DFT results

Compound  Space group  System  observed  Theory  Remark  Result
Al8Li3FrSb4Te8  I-4m2  (001) surface plane  -  r2SCAN+rVV10  -  ionisation energy I at the semilocal level 1.74 eV; CBM depth below vacuum (semi-local functional) 0.30 eV
Ti3Mg4O10  I4_1/a  -  -  a learned potential, on a structure that the potential relaxed and DFT didn't  -  volume after relaxation with a machine-learning interatomic potential instead of DFT 10.94 Å³/atom; energy of formation ΔEf from a machine-learned interatomic potential at the geometry optimized with that potential rather than DFT -3.183 eV/atom; MLP-predicted formation energy with respect to competing phases for a structure relaxed by the MLP only, without DFT 59 meV per atom
BaSi5BO2N7  P1  -  -  HSE06  -  computed bandgap energy 5.44 eV
Bi2Ba3O  Cmcm  (111) surface plane  -  r2SCAN+rVV10  -  surface energy γ 0.51 J/m²
Sn6Ni7Zr6  P-4m2  -  -  r²SCAN  -  modulus of elasticity in shear 74 GPa; Young modulus 187 GPa
Ba2AlP2O9H  P2_1/m  -  -  r²SCAN  -  magnetic moment per atom 0.00 μB/atom
ZrSb2 (zirconium diantimonide)  I4/mcm  (101) surface plane  -  r²SCAN  -  E_vac − EF 4.66 eV
VCr2AlO6  R3  -  -  HSE06  -  computed minimum direct energy gap 3.13 eV
Zn2Co6CN  P4/mmm  -  -  r²SCAN  the magnetic order is undecided  magnetic moment per atom 0.65 μB/atom
Pd9Nb2Y  I4/mmm  -  -  r²SCAN  -  enthalpy of formation -0.56 eV/atom
K2TeSe2  Cmc21  -  -  r2SCAN+rVV10  -  density 3.86 g/cm^3; energy relative to competing phases -48 meV per atom; cohesion energy 2.92 eV/atom
ZnYAsO  P4/nmm  -  band gap = 1.9 eV (optical)  HSE06  -  computed bandgap energy 1.80 eV
RhTaGe  Pnma  -  -  r²SCAN  -  enthalpy of formation -0.59 eV/atom
BeNi2V  P4/mmm  (102) surface plane, treated as non-magnetic  -  r²SCAN  -  surface energy γ 2.73 J/m²
MnFe4NSe4  P2/c  -  -  r²SCAN  -  largest atomic magnetic moment 3.75 μ_B; volume magnetization μ0M 0.00 T
wolframite-type MgWO4  P2/c  -  -  r²SCAN  -  magnetic moment per atom 0.00 μB/atom
Hf12Ra5N18  P-31m  -  -  r²SCAN  -  computed bandgap energy 0.00 eV
C49 titanium digermanide  -  -  -  r²SCAN  -  modulus of elasticity in shear 80 GPa; Young modulus 195 GPa
cubic potassium niobium oxide  -  -  KNbO3 (orthorhombic perovskite, Amm2): formation enthalpy = -1336 kJ/mol, or -2.769 eV/atom (powder, 298 K, oxide melt solution calorimetry with thermochemical cycle)  r²SCAN  -  enthalpy of formation -2.77 eV/atom
Sc14Cs4S21  C2/m  -  -  r2SCAN+rVV10  -  density 3.23 g/cm^3; energy relative to competing phases 22 meV per atom; cohesion energy 5.39 eV/atom; Fermi-level density of states 0.27 per eV per atom
ScVO4 (scandium orthovanadate)  Cmcm  (010) surface plane, on: cation  -  r²SCAN  -  ΔE_ads(H2O) at a metal/metalloid cation site -0.82 eV; ΔE_ads(NH3) at a metal/metalloid cation site -1.06 eV; H2O adsorption energy minus NH3 adsorption energy on a metal/metalloid cation 0.25 eV
NaBC6  P-6  -  -  r²SCAN  -  magnetic moment per atom 0.00 μB/atom
Cu6BaSi2  Cmcm  (021) surface plane  -  r²SCAN  -  surface energy γ 1.11 J/m²
CaSb2O4  P4_2/mbc  (110) surface plane  -  r²SCAN  -  surface energy γ 0.38 J/m²
Y2Ca2Se5  P-3m1  -  -  r2SCAN+rVV10  -  bulk elastic modulus 37 GPa
Pt3NiW2  Pmmm  -  -  r²SCAN  -  bulk elastic modulus 305 GPa
Pb2Ti3Zr3B  P-62m  -  -  r²SCAN  -  modulus of elasticity in shear 73 GPa; Young modulus 180 GPa
GaRh4NbMg4  Amm2  -  -  r²SCAN  -  density 7.10 g/cm^3; energy relative to competing phases 33 meV per atom; cohesion energy 4.34 eV/atom; Fermi-level density of states 0.37 per eV per atom
La9BaAs8SeS  Pmmm  -  -  r2SCAN+rVV10  -  density 5.89 g/cm^3; energy relative to competing phases 24 meV per atom; cohesion energy 5.47 eV/atom; Fermi-level density of states 0.16 per eV per atom
InCd3CuS5  P1  -  -  r²SCAN  -  volume 23.6 Å³/atom
Th2B2O7  P-1  -  -  HSE06  -  volume 10.9 Å³/atom
Ga2Fe3Mn4  P-1  -  -  r²SCAN  -  enthalpy of formation -0.06 eV/atom